Ag$_8$CuSb$_3$ in P3m1 by HSE06 (remark: doubtful) => D(E) averaged from about 0.4 eV below to about 0.4 eV above E$_F$ 0.296 states/eV per atom
NbAl$_2$Co in I4/mmm, spins alternating (110) planes by PBEsol => D(E) averaged from about 0.4 eV below to about 0.4 eV above E$_F$ 0.973 states/eV per atom, largest on-site spin moment 1.133 μB, energy relative to the ferromagnetically initialized state -39.19 meV per Co atom
YRu$_{12}$B$_6$ in R-3m by r2SCAN => D(E) averaged from about 0.4 eV below to about 0.4 eV above E$_F$ 0.684 states/eV per atom
TaSn3Te8 in P-3m1 by LDA => D(E) averaged from about 0.4 eV below to about 0.4 eV above E$_F$ 0.577 states/eV per atom
Ta$_{12}$IrRh$_3$ in Fm-3 by OFR2 => D(E) averaged from about 0.4 eV below to about 0.4 eV above E$_F$ 0.618 states/eV per atom
CrPt$_2$Cd in P4/mmm by BEEF-vdW => D(E) averaged from about 0.4 eV below to about 0.4 eV above E$_F$ 0.753 states/eV per atom, largest on-site spin moment 2.584 μB
PtV2SnS8 in P2/m by BEEF-vdW (remark: doubtful: it relaxed to a cell whose proportions differ from the given one's by over 8%) => D(E) averaged from about 0.4 eV below to about 0.4 eV above E$_F$ 0.516 states/eV per atom, spin polarization near the Fermi level 68.95 %, largest on-site spin moment 1.143 μB
Y$_2$Ru$_2$O$_7$ (yttrium ruthenate) in Fd-3m, -0.5% uniaxial strain along [001] by PBEsol => D(E) averaged from about 0.4 eV below to about 0.4 eV above E$_F$ 0.697 states/eV per atom, spin polarization near the Fermi level -13.60 %, largest on-site spin moment 0.216 μB; vs measured: unstrained Y2Ru2O7 (cubic pyrochlore, Fd-3m): ordered moment 1.36 μB (for Ru, neutron powder diffraction)
CaTiIrAl in P4/nmm by PBEsol (remark: doubtful) => D(E) averaged from about 0.4 eV below to about 0.4 eV above E$_F$ 0.466 states/eV per atom
Re3ZrS4Te4 in R3m by HSE06 => D(E) averaged from about 0.4 eV below to about 0.4 eV above E$_F$ 0.286 states/eV per atom
NbPt$_3$S$_4$Se$_4$ in P3m1, at 1 GPa by r2SCAN+D3(BJ) => D(E) averaged from about 0.4 eV below to about 0.4 eV above E$_F$ 0.263 states/eV per atom
boron carbide (B$_{13}$C$_2$) by LDA => D(E) averaged from about 0.4 eV below to about 0.4 eV above E$_F$ 0.218 states/eV per atom
Zn$_2$SbTi$_3$O$_8$ in R-3m by r2SCAN => D(E) averaged from about 0.4 eV below to about 0.4 eV above E$_F$ 0.359 states/eV per atom
Au$_9$Zn$_2$Cu in Cmmm by HSE06 => D(E) averaged from about 0.4 eV below to about 0.4 eV above E$_F$ 0.241 states/eV per atom
MgZr$_2$Pt$_9$ in P4/mmm, on the lattice of MgTi2Pt9 by HISS => D(E) averaged from about 0.4 eV below to about 0.4 eV above E$_F$ 0.361 states/eV per atom
ZrNb2Si2C5 in P3m1, P3m1 order with 10% unlike pairs by HSE06 => D(E) averaged from about 0.4 eV below to about 0.4 eV above E$_F$ 0.207 states/eV per atom
Y$_{12}$AlSn$_3$ in P4/mmm, +2.25% shear strain between [110] and [001] by TM => D(E) averaged from about 0.4 eV below to about 0.4 eV above E$_F$ 1.314 states/eV per atom
BaCaAl$_2$Bi$_4$ in Imma by PBEsol (remark: doubtful) => D(E) averaged from about 0.4 eV below to about 0.4 eV above E$_F$ 0.428 states/eV per atom
Ba$_5$ZnCd$_5$ in Amm2, +2% biaxial strain in the (001) plane by PBEsol => D(E) averaged from about 0.4 eV below to about 0.4 eV above E$_F$ 0.877 states/eV per atom, energy relative to the unstrained structure 3.174 meV atom⁻¹, average in-plane stress (tensile positive) 0.792 GPa
CoAl$_2$ in Fddd, on the lattice of CoCd2 by BEEF-vdW => D(E) averaged from about 0.4 eV below to about 0.4 eV above E$_F$ 0.818 states/eV per atom, spin polarization near the Fermi level -38.57 %, largest on-site spin moment 0.561 μB
FePt$_3$Pd$_{12}$ in P4/mmm, at 10 GPa by PBEsol => D(E) averaged from about 0.4 eV below to about 0.4 eV above E$_F$ 1.361 states/eV per atom, spin polarization near the Fermi level -6.95 %, largest on-site spin moment 3.212 μB
La$_3$Ni$_2$N$_6$ in I4/mmm, at 6 GPa by r2SCAN (remark: doubtful: the average over energy may be far from the value at the Fermi level itself, and can even change the other way) => D(E) averaged from about 0.4 eV below to about 0.4 eV above E$_F$ 0.532 states/eV per atom
Ti8NiCd3 in P4/mmm by HISS => D(E) averaged from about 0.4 eV below to about 0.4 eV above E$_F$ 0.403 states/eV per atom
NbWZr$_2$S$_8$ in P3m1, at 1 GPa by GFN1-xTB (tight binding) => D(E) averaged from about 0.4 eV below to about 0.4 eV above E$_F$ 0.451 states/eV per atom
Nb$_3$Mn$_5$Co$_3$Zn in P3m1, +0.75% uniaxial strain along [0001] by OFR2 => D(E) averaged from about 0.4 eV below to about 0.4 eV above E$_F$ 1.073 states/eV per atom, spin polarization near the Fermi level -5.61 %, largest on-site spin moment 1.378 μB
PbCu$_3$O$_4$ in Pc by optPBE-vdW => D(E) averaged from about 0.4 eV below to about 0.4 eV above E$_F$ 0.710 states/eV per atom, spin polarization near the Fermi level -13.76 %, largest on-site spin moment 0.299 μB
Sn3Sb2Se6 in P-31m, +0.75% shear strain between [11-20] and [0001] by HSE06 => D(E) averaged from about 0.4 eV below to about 0.4 eV above E$_F$ 0.096 states/eV per atom
In$_3$B$_3$As$_4$Sb$_2$ in P3m1 by WC => D(E) averaged from about 0.4 eV below to about 0.4 eV above E$_F$ 0.165 states/eV per atom
HfNb6C2N5 in Imm2, at 8 GPa by PBEsol => D(E) averaged from about 0.4 eV below to about 0.4 eV above E$_F$ 0.405 states/eV per atom
TaNb$_6$WC$_4$ in P3m1, +1% biaxial strain in the (0001) plane by HSE06 => D(E) averaged from about 0.4 eV below to about 0.4 eV above E$_F$ 0.292 states/eV per atom, energy relative to the unstrained structure 4.598 meV atom⁻¹, average in-plane stress (tensile positive) 5.325 GPa
Pd$_9$CuSn$_2$ in P4/mmm, +2% uniaxial strain along [110], other dimensions held by r2SCAN => D(E) averaged from about 0.4 eV below to about 0.4 eV above E$_F$ 0.757 states/eV per atom, energy relative to the unstrained structure 4.075 meV atom⁻¹, σ (uniaxial, tension positive) 4.216 GPa
Y3P2Bi in P-3m1 by PBEsol => D(E) averaged from about 0.4 eV below to about 0.4 eV above E$_F$ 0.293 states/eV per atom